Simulation summary

1. rhombohedral GeI6Pt in R-3: DFT-HSE06 calculated least direct gap 1.00 eV
2. RhCu2 in P-3m1: DFT-r2SCAN magnetic moment 0.00 μB/atom
3. NaLiSi2O5 in Pc: DFT-r2SCAN magnetic moment 0.00 μB/atom
4. AgI in Fm-3m: DD-RSH-CAM with spin-orbit coupling calculated excess of the least direct gap over the band gap by DD-RSH-CAM 1.31 eV
5. trigonal In4O7Rb2 in P-31m: DFT-HSE06 calculated band gap 3.03 eV
6. ScNiSi in C2/m: DFT-r2SCAN magnetic moment 0.00 μB/atom
7. tetragonal Si4Ti5W in P4/m: DFT-r2SCAN volume 14.8 Å³/atom
8. orthorhombic Br2FSb in Pnma: r2SCAN+D4 calculated least direct gap 3.87 eV
9. RbTlBr3 in P4mm: r2SCAN+rVV10 formation energy -1.19 eV/atom
10. monoclinic BiO3Pm in C2: DFT-r2SCAN density 8.73 g/cm³, energy above competing phases 64 meV/atom
11. hexagonal Al3Ni2Y in P6/mmm: DFT-r2SCAN density 5.07 g/cm³, energy above competing phases 25 meV/atom, cohesive energy 4.70 eV/atom, states at Fermi level 0.47 per eV per atom
12. Ti2Cd7B2 in P-6m2: DFT-r2SCAN volume 17.5 Å³/atom
13. orthorhombic BaBi2Mg in Imm2: DFT-r2SCAN density 6.89 g/cm³, energy above competing phases -14 meV/atom, cohesive energy 2.89 eV/atom, states at Fermi level 0.06 per eV per atom
14. Cs2BaGe4 in I-42m: DFT-r2SCAN calculated band gap 0.66 eV
15. triclinic Bi3Fe3O12Sr2 in P1: DFT-r2SCAN density 7.53 g/cm³, energy above competing phases 59 meV/atom, cohesive energy 4.70 eV/atom
16. NbTe2 in R-3m: r2SCAN+rVV10 largest atomic moment 0.60 μB, magnetisation 0.12 T, size of the spin polarisation at Fermi level 38 %, lead of parallel spins over the best other order 0.0 meV per magnetic atom
17. Co2SnGeTe2 in P21: DFT-PBE formation energy -0.18 eV/atom
18. Mn8Ir9Ga2 in P4mm: DFT-r2SCAN formation energy -0.41 eV/atom
19. hexagonal B2Co3Hf in P6/mmm: the learned potential PET-OMATPES, at its own relaxed structure and not DFT's volume in a learned potential, at its own relaxed structure 10.00 Å³ per atom, formation energy in a learned potential, at its own relaxed structures -0.522 eV per atom, energy above rivals in a learned potential, at its own relaxed structures 20 meV per atom [lab value: volume 10.27 Å³/atom (diffraction)]
20. trigonal Hf2N2S in P-3m1: a fit to the RPA's screening (on r2SCAN's bands) inverse range of the screening 1.45 Å⁻¹
21. Rb2PtBr6 in P63mc: DFT-HSE06 calculated least direct gap 2.58 eV, calculated band gap with spin-orbit coupling 2.42 eV
22. hexagonal Cu2F10Zr in P-6m2: DFT-r2SCAN largest atomic moment 1.16 μB, magnetisation 0.00 T, lead of parallel spins over the best other order -150 meV per magnetic atom
23. cubic FeHf2 in Fd-3m: DFT-r2SCAN density 12.47 g/cm³, states at Fermi level 0.62 per eV per atom
24. monoclinic FeMn2Se4Tl in P2: DFT-r2SCAN formation energy -0.70 eV/atom